DFT results

- triclinic Al2Se3TeZn (space group P1), silver on the zinc site, 1 of 5 replaced: BLYP+D3(BJ) net spin magnetisation per cell 0.997 μB, largest local magnetic moment (spin contribution) 0.350 μB
- tetragonal Zn3Al intermetallic (space group P4/mmm), neutral aluminum vacancy, supercell size: 32 atoms: SOGGA density of states N(E) averaged over approximately E_F ± 0.4 eV 0.280 states/eV per atom
- Rh2Co, (0001) film, about 13 Å thick ({111} on the underlying cubic axes), with Ir for the outermost Rh: HSE12s computed band-gap energy 0.00 eV
- orthorhombic Mg2Y3Au3In intermetallic (space group Amm2), (010) face, film thickness 19.5 Å: DFT (r2SCAN) density of states N(E) averaged over approximately E_F ± 0.2 eV 0.758 states/eV per atom
- tetragonal IrNi intermetallic (space group I41/amd), (001) face, film thickness 11.2 Å: MS-B86bl γ_surf 3.20 J/m²
- tetragonal MgAg5Zn intermetallic (space group P4/mmm), neutral interstitial magnesium, 28 atoms per supercell, pure elements as reference: DFT (r2SCAN) energy of formation -0.70 eV
- trigonal VMo3Ga2C2 (vanadium molybdenum gallium carbide) (space group P3m1), (11-20) face, film thickness 7.5 Å: SG4 computed band-gap energy 0.00 eV
- Ru3CuAl6 (space group Amm2), (010) surface, 6.5 Å film: DFT (PBEsol) γ_surf 1.77 J/m²
- orthorhombic Hf2AlSi2 (hafnium aluminum silicide) (space group Immm): DFT (PBEsol) density of states N(E) averaged over approximately E_F ± 0.2 eV 0.402 states/eV per atom, Hill shear modulus 86.83 GPa, aggregate Young's modulus Y (VRH) 217.6 GPa, VRH Poisson's ratio 0.253, polycrystalline longitudinal elastic wave velocity v_l 5.430 km/s, transverse sound velocity v_t of the polycrystalline aggregate 3.122 km/s
- BiNbO4 (space group Cmc21), (110) surface, 11.3 Å film: HLE17 computed smallest direct gap 3.006 eV; vs measured: BiNbO4 (P-1): optical gap = 3.36 eV (at an unstated temperature, by diffuse reflectance, on a polycrystal)
- RhBi2 (space group P-1): r²SCAN+SOC density of states N(E) averaged over approximately E_F ± 0.4 eV 0.347 states/eV per atom
- tetragonal MgScPd4Ga2 intermetallic (space group P4/mmm), silver on the palladium site, 1 of 16 replaced: r²SCAN+rVV10 (remark: doubtful: it includes the strain energy of another functional's geometry) ΔE_sub 1.24 eV
- hexagonal AsP2Ta3 (space group P-6m2), sulfur on the phosphorus site, 1 of 8 replaced: DFT (PBEsol) ΔE_sub -0.21 eV
- monoclinic Co4PtNiAl2 intermetallic (space group C2/m): DFT (LDA) density of states N(E) averaged over approximately E_F ± 0.4 eV 1.233 states/eV per atom, spin polarisation near the Fermi level -41.04 %, largest local magnetic moment (spin contribution) 1.192 μB
- hexagonal Ti4SnBiN2 (titanium tin bismuth nitride) (space group P-6m2), arsenic on the bismuth site, 1 of 4 replaced: OFR2 (remark: doubtful: it includes the strain energy of another functional's geometry) ΔE_sub -1.32 eV
- hexagonal ScAl2 intermetallic (space group P63/mmc), (10-10) face, film thickness 4.6 Å: HISS (remark: doubtful: it includes the strain energy of another functional's geometry) γ_surf 1.39 J/m²
- La2NiCuO6 (lanthanum nickel copper oxide), (11-20)-cut slab, approximately 11 Å thick, with N on the outermost O sites: DFT (PBEsol) average distance from each atom to its closest neighbor 1.964 angstrom, geometric thickness (center to center of the outermost atoms) 10.38 angstrom, distance from a substituted site to the nearest host atom in the film 1.688 angstrom
- 1T-niobium disulfide: HSE06+D3(BJ) density of states N(E) averaged over approximately E_F ± 0.4 eV 0.422 states/eV per atom
- monoclinic W2NiP3 (tungsten nickel phosphide) (space group C2/m), (100) face, film thickness 12.1 Å: DFT (r2SCAN) electron work function 4.64 eV
- hexagonal ScGaO3 (scandium gallium oxide) (space group P63/mmc), (10-10) face, film thickness 11.4 Å: r²SCAN+rVV10 computed band-gap energy 1.76 eV
- tetragonal AgInSn2 intermetallic (space group P4/mmm), (110) face, film thickness 11.7 Å: DFT (PBEsol) density of states N(E) averaged over approximately E_F ± 0.2 eV 0.472 states/eV per atom
- tetragonal Nb2WCo9 intermetallic (space group P4/mmm): DFT (r2SCAN) density of states N(E) averaged over approximately E_F ± 0.4 eV 0.787 states/eV per atom
- orthorhombic CMn2SiZr (space group Cmcm), nitrogen on the carbon site, 1 of 6 replaced: DFT (PBEsol) cell parameter a 3.471 angstrom, cell length b 10.31 angstrom, lattice parameter c 6.820 angstrom, average distance from the dopant site to its 2 nearest neighbors 1.753 angstrom, change in cell volume per atom -0.227 %
- orthorhombic Ir3Rh3Pt2Al8 intermetallic (space group Fmm2): DFT (r2SCAN) mean atomic volume 13.6 Å³ per atom
- orthorhombic CsMnO4 (space group Pnma), (001) surface, 11.9 Å film: hybrid DFT (HSE06) computed smallest direct gap 3.642 eV
- orthorhombic Al2In2NP3 (space group Pmm2), arsenic on the phosphorus site (site 1 of 2), 1 of 12 replaced: AM05 (remark: doubtful: it includes the strain energy of another functional's geometry) ΔE_sub 0.28 eV
- monoclinic Br3Cu2HgI (space group Cm): HSEsol computed largest gap near E_F 1.528 eV, computed occupied-unoccupied gap 1.528 eV
- rhombohedral ordered Mg0.25Hg0.75Te (space group R3m): DFT (PBEsol) heat of formation -0.31 eV/atom
- trigonal ordered Sn0.4375Ge0.4375Si0.125 (space group P3m1), neutral germanium vacancy (site 1 of 7), 48 atoms per supercell, pure elements as reference: DFT (LDA) (remark: doubtful: it includes the strain energy of another functional's geometry) energy of formation 2.36 eV
- rhombohedral TiMoC (titanium molybdenum carbide) (space group R3m), (11-20) face, film thickness 4.5 Å: MS-PBEl electron work function 3.38 eV
- La3Cu2Zn7 (space group C2/m), Ni substituting for Cu, 1 in 6: DFT (PBEsol) density of states N(E) averaged over approximately E_F ± 0.4 eV 0.631 states/eV per atom
- orthorhombic SrMg2O3 (strontium magnesium oxide) (space group Immm), (010) face, film thickness 6.2 Å: PBEsol+D3 ionization energy 3.64 eV